DFT results

With SevenNet-0 (machine-learned potential), we obtain for Nb2VPd12 (I4/m) an incompressibility of 178 GPa.

Calculations on niccolite (nickel arsenide) (+2.25% (0001) biaxial strain) with CHGNet 0.3.0 (machine-learned potential) (remark: without LO-TO splitting) yield a top zone-centre optical mode of 213 cm-1.

With HSE06+D3, we obtain for C2HCl5 (Pnma) a computed E_gap of 6.4 eV.

With r2SCAN, we obtain for PuRh3 (Pm-3m) (+2% (110) biaxial strain) a mean atomic volume of 16 Å³ per atom. As measured, unstrained PuRh3 (Pm-3m) has a volume of 16.51 Å³/atom (diffraction).